In experiments on RbI (Fm-3m), the volume is 49.47 Å³/atom (diffraction). According to the RPA on the volume (on PBEsol's orbitals), CsCl-type RbI has a volume in the random-phase approximation of 41.90 Å^3/atom.

At the the RPA on the volume (on PBEsol's orbitals) level, Na<sub>2</sub>BaGeO<sub>4</sub> [I-42m, no. 121] shows a volume in the random-phase approximation of 14.83 Å^3/atom.

At the the RPA on the volume (on PBEsol's orbitals) level, Li4SiO4 [C2] shows a volume in the random-phase approximation of 9.18 Å^3/atom.

According to the RPA on the volume (on PBEsol's orbitals), KInAt<sub>4</sub> [I222, no. 23] has a volume in the random-phase approximation of 48.05 Å^3/atom.

According to the RPA on the volume (on PBEsol's orbitals), NaSb(BO<sub>3</sub>)<sub>2</sub> [R-3, no. 148] has a volume in the random-phase approximation of 10.70 Å^3/atom.

Experiment gives MgS (Fm-3m) a volume of 17.61 Å³/atom (diffraction). At the the RPA on the volume (on PBEsol's orbitals) level, wurtzite MgS shows a volume in the random-phase approximation of 22.44 Å^3/atom.

At the the RPA on the volume (on PBEsol's orbitals) level, Ra<sub>2</sub>BaTeS<sub>2</sub> [P-3m1, no. 164] shows a volume in the random-phase approximation of 37.71 Å^3/atom.

At the the RPA on the volume (on PBEsol's orbitals) level, RaSrAt<sub>4</sub> [P2<sub>1</sub>/m, no. 11] shows a volume in the random-phase approximation of 49.37 Å^3/atom.

As measured, Li3AuO3 (P42/mnm) has a volume of 10.60 Å³/atom (diffraction). According to the RPA on the volume (on PBEsol's orbitals), Li<sub>3</sub>AuO<sub>3</sub> [P4<sub>2</sub>/mnm, no. 136] has a volume in the random-phase approximation of 10.66 Å^3/atom.

Experimentally, GaP (F-43m) has a volume of 20.24 Å³/atom (diffraction). According to the RPA on the volume (on PBEsol's orbitals), wurtzite GaP [P6<sub>3</sub>mc, no. 186] has a volume in the random-phase approximation of 20.11 Å^3/atom.

Experimentally, CdIn2Te4 (I-4) has a volume of 34.10 Å³/atom (diffraction). According to the RPA on the volume (on PBEsol's orbitals), defect chalcopyrite CdIn<sub>2</sub>Te<sub>4</sub> [I-4, no. 82] has a volume in the random-phase approximation of 35.02 Å^3/atom.

According to the RPA on the volume (on PBEsol's orbitals), SrLaTcN<sub>4</sub> [P2<sub>1</sub>/c, no. 14] has a volume in the random-phase approximation of 15.74 Å^3/atom.

Experiment gives NaAlSi2O6 (C2/c) a volume of 10.03 Å³/atom (150 K, diffraction). According to the RPA on the volume (on PBEsol's orbitals), jadeite (NaAlSi2O6) [C2/c] has a volume in the random-phase approximation of 10.17 Å^3/atom.

At the the RPA on the volume (on PBEsol's orbitals) level, Zn<sub>3</sub>VSiN<sub>5</sub> [P2<sub>1</sub>, no. 4] shows a volume in the random-phase approximation of 11.21 Å^3/atom.

At the the RPA on the volume (on PBEsol's orbitals) level, Li<sub>2</sub>MgBr<sub>4</sub> [Cmmm, no. 65] shows a volume in the random-phase approximation of 22.89 Å^3/atom.

In the lab, NaMgF3 (Pnma) shows a volume of 11.27 Å³/atom (275 K, diffraction). According to the RPA on the volume (on PBEsol's orbitals), NaMgF3 [Pnma] has a volume in the random-phase approximation of 11.24 Å^3/atom.

At the the RPA on the volume (on PBEsol's orbitals) level, Ba3AsAt3 [Pmmm] shows a volume in the random-phase approximation of 46.95 Å^3/atom.

At the the RPA on the volume (on PBEsol's orbitals) level, Na<sub>2</sub>TiTeO<sub>6</sub> [R3, no. 146] shows a volume in the random-phase approximation of 12.43 Å^3/atom.

According to the RPA on the volume (on PBEsol's orbitals), NaCoSi<sub>2</sub>O<sub>6</sub> [C2/c, no. 15] has a volume in the random-phase approximation of 10.10 Å^3/atom.

At the the RPA on the volume (on PBEsol's orbitals) level, Na<sub>2</sub>UTiO<sub>6</sub> [R-3, no. 148] shows a volume in the random-phase approximation of 12.39 Å^3/atom.

At the the RPA on the volume (on PBEsol's orbitals) level, Rb<sub>3</sub>SbSe<sub>4</sub> [I-43m, no. 217] shows a volume in the random-phase approximation of 34.82 Å^3/atom.

At the the RPA on the volume (on PBEsol's orbitals) level, BeB<sub>2</sub>S<sub>4</sub> [I-4, no. 82] shows a volume in the random-phase approximation of 13.98 Å^3/atom.

According to the RPA on the volume (on PBEsol's orbitals), wurtzite MgSe [P6<sub>3</sub>mc, no. 186] has a volume in the random-phase approximation of 26.14 Å^3/atom.

When Na2GeO3 (Cmc21) is measured, the volume is 13.83 Å³/atom (diffraction). According to the RPA on the volume (on PBEsol's orbitals), Na<sub>2</sub>GeO<sub>3</sub> [Cmc2<sub>1</sub>, no. 36] has a volume in the random-phase approximation of 13.89 Å^3/atom.